Computed values

| formula | symmetry | system | functional | remark | result | experiment |
|---|---|---|---|---|---|---|
| orthorhombic perovskite lanthanum scandate | - | - | MACE-MPA-0+D3(BJ) (machine-learned potential) | - | formation enthalpy -3.79 eV/atom | - |
| CsCl-type cobalt monosilicide | - | - | DFT-PBEsol | without LO-TO splitting | highest optical phonon frequency at Γ 282 cm^-1 | CoSi (B20 cubic, P213): highest zone-centre phonon 423.4 cm⁻¹ (single crystal, 40 K, inelastic neutron scattering) |
| Mo3Te8Zr | Pm | - | optB88-vdW | - | N(E) within ~0.4 eV of E_F 0.535 states/eV per atom | - |
| Al2As3BiIn2 | Pm | - | DFT-r2SCAN | - | mass per unit volume 5.371 g/cc; average nearest-neighbor distance 2.536 angstrom; unit cell dimension a 6.057 angstrom; unit cell dimension b 4.284 angstrom; length of lattice vector c 8.546 angstrom; β angle of the conventional unit cell 90.28 degrees | - |
| Ti3MoCN | Imm2 | - | DFT-PBE | - | N(E) within ~0.2 eV of E_F 0.506 states/eV per atom | - |
| CGe9 | Cm | +1.5% isotropic strain within the (010) plane | DFT-r2SCAN | - | N(E) within ~0.2 eV of E_F 0.054 states/eV per atom | - |
| Ta2O5 (tantala) | Pmm2 | -0.8% isotropic strain within the (001) plane | DFT (LDA) | - | longest Ta bond length in the first coordination shell 2.259 angstrom; (001) out-of-plane strain 0.507 % | - |
| NaYAsBr | R3m | at 2 GPa | DFT-PBE | - | calculated minimum direct band gap 2.153 eV | - |
| PbHfO3 (lead hafnate) | Pbam | uniaxial [010] strain of +1% | DFT-PBE | - | average electron effective mass 0.34 mₑ | - |
| Ag3Ir | Pmm2 | - | DFT-PBE | doubtful | ⟨v_F⟩ 4.160 10⁵ m/s | - |
| GeSe4Sn | - | 2D sheet | DFT-PBEsol | - | unit cell dimension a 3.689 angstrom; unit cell dimension b 6.404 angstrom; average nearest-neighbor distance 2.593 angstrom; thickness t measured between outermost atomic centres 3.127 angstrom | - |
| AsBiSe2Te | - | 2D sheet | DFT-HSE06 | - | calculated E_g 1.26 eV | - |
| S3SeSn2 | P3m1 | external pressure of 1 GPa | PET-OMAD-S+D3(BJ) (machine-learned potential) | - | atomic volume 21.2 Å3/atom | - |
| GeNbO8SiTi | I-4m2 | - | MACE-MPA-0 (machine-learned potential) | - | lowest optical phonon frequency at Γ (imaginary shown as negative) 140.1 cm^-1 | - |
| SnSSe | - | sheet | DFT-PBEsol | - | calculated E_g 0.90 eV | - |
| ReS2Se2V | P3m1 | using the MoReS2Se2 cell parameters | PBE+D3(BJ) | - | average nearest-neighbor distance 2.426 angstrom; average distance from the V site to its 6 nearest neighbors 2.378 angstrom | - |
| BiSbNb2Cl16 | C2 | +3% uniaxial strain along [010] | PET-OMat-S+D3(BJ) (machine-learned potential) | - | atomic volume 29.2 Å3/atom | - |
| AlNO4 | I-4 | - | DFT-r2SCAN | doubtful: it includes the strain energy of another functional's geometry | formation enthalpy -1.09 eV/atom | - |
| Mo7W | Im-3m | - | MACE-MPA-0 (machine-learned potential) | - | atomic volume 15.7 Å3/atom | - |
| MoS2 (molybdenum disulphide) | - | 2D sheet | DFT-HSE06 | - | calculated E_g 2.15 eV | - |
| NaNO3 (sodium nitrate) | R32 | under +6.75% shear between [1-100] and [0001] | DFT (LDA) | - | average high-frequency dielectric constant 2.388; long-wavelength refractive index n_∞ averaged over polarisation directions 1.545 | unstrained NaNO3 (nitratine, R-3c): refractive index 1.5 (at 589 nm, mean refractive index) |
| BaCGeO | P3m1 | - | DFT-PBEsol | - | atomic volume 17.5 Å3/atom | - |
| fluorite-type PtGa2 | Fm-3m | +0.8% biaxial strain in the (001) plane | SevenNet-0 (machine-learned potential) | - | strain-induced change in total energy -0.363 meV/atom; average in-plane stress (σ_xx + σ_yy)/2 (tensile > 0) -0.343 GPa | - |
| NaIF2 | R-3m | - | DFT-PBEsol | - | lowest optical phonon frequency at Γ (imaginary shown as negative) -71.31 cm^-1 | - |